First-principles data

scheelite-type calcium molybdate, at 8 GPa | DD-r2SCANH | calculated band gap Eg 5.95 eV [experiment: CaMoO4 (tetragonal scheelite, I41/a) at ambient pressure: band gap 3.79 eV (powder, UV-vis diffuse reflectance)]
Co5Al6 (space group Immm), -0.8% uniaxial strain along [100] | r2SCAN+rVV10 | calculated band gap Eg 0.00 eV
tetragonal UFe₄Si₄ (space group I4/m), +2.4% biaxial strain in the (001) plane | hybrid DFT (HSE06) (remark: not the ground state) | calculated band gap Eg 0.00 eV
BeHg3STe3 (space group Pmm2) | LAK (remark: doubtful: so small a gap may close between the k-points) | calculated band gap Eg 0.03 eV
trigonal Gd₂CN₂O₂ (space group P3̄m1) | SCAN0 | calculated band gap Eg 5.70 eV
orthorhombic BaAlCuS₃ (space group Cmcm) | hybrid DFT (HSE06) | calculated band gap Eg 1.74 eV
Te (space group P41) | GW (G0W0 from r2SCAN) | calculated band gap Eg 0.59 eV [experiment: Te (hexagonal, P3121): band gap 0.34 eV]
corundum-type Mg₄Ta₂O₉ | hybrid DFT (HSE06) | calculated band gap Eg 5.97 eV
orthorhombic NiTeMoO₆ (space group P2₁2₁2) | GW (G0W0 from r2SCAN) (remark: not the ground state) | calculated band gap Eg 3.90 eV
wurtzite zinc sulphide (space group P6₃mc) | DD-r2SCANH | calculated band gap Eg 3.80 eV [experiment: band gap 3.91 eV (2H, 2 K, gap at Gamma)]
monoclinic Mn₄CuAgGa₂ (space group Pm), on the lattice of V4CuAgGa2 | hybrid DFT (HSE06) | calculated band gap Eg 0.00 eV
monoclinic Ge₁₀SiC (space group Cm), at 4 GPa | r2SCAN+SOC | calculated band gap Eg 0.00 eV